HSE06@PBE run on InAl2PAs2 in #8, (0 1 0)-oriented surface, 8.1 Å film finished: ionization energy = 5.74 eV
HSE06 run on rhombohedral aluminum carbide in #166, (11-20)-oriented surface, 8.4 Å film finished: EA = 3.55 eV
PBE run on C40 niobium disilicide, (0001)-oriented surface, 10.9 Å film (remark: doubtful: it includes the strain energy of another functional's geometry) finished: surface energy per unit area = 2.31 J m⁻²
rVV10 run on AuGa in #62, (0 0 1)-oriented surface, 9.5 Å film finished: calculated bandgap energy = 0.00 eV [measured: bulk AuGa (B31, Pnma): band gap = 0 eV (a metal, no gap)]
rev-vdW-DF2 run on PdTaNbS6 in #8, neutral Ta_i, 27-atom cell finished: density of states N(E) averaged over approximately EF ± 0.4 eV = 0.301 states/eV per atom
HSE03 run on Hf2TiSnS8 in #6 finished: calculated bandgap energy = 0.77 eV
PBE+D3(BJ) run on GeSiO4 in #7, neutral V_Si, 24-atom cell finished: net μ_spin per cell = 4 μB, highest spin magnetic moment among all atomic sites = 0.971 μB
LDA run on Mo2Re in #69, (0 0 1)-oriented surface, 19.9 Å film finished: density of states N(E) averaged over approximately EF ± 0.2 eV = 1.012 states/eV per atom
PBE run on sphalerite-type cadmium telluride, (1 1 0)-oriented surface, 11.7 Å film finished: ionization energy = 5.27 eV [measured: ionisation energy = 5.8 eV ((110) face)]
PBEsol run on In6As5Sb in #156, Cd_In (site 2 of 6), 16.7% Cd (remark: doubtful) finished: net μ_spin per cell = 0.186 μB, highest spin magnetic moment among all atomic sites = 0.042 μB
PBE run on beta-silicon nitride, (0001)-oriented surface, 4.4 Å film finished: EA = 4.62 eV [measured: Si3N4 (amorphous): electron affinity = 2.1 eV]
HSE06+D3(BJ) run on MgPbO2 in #129 finished: calculated bandgap energy = 2.77 eV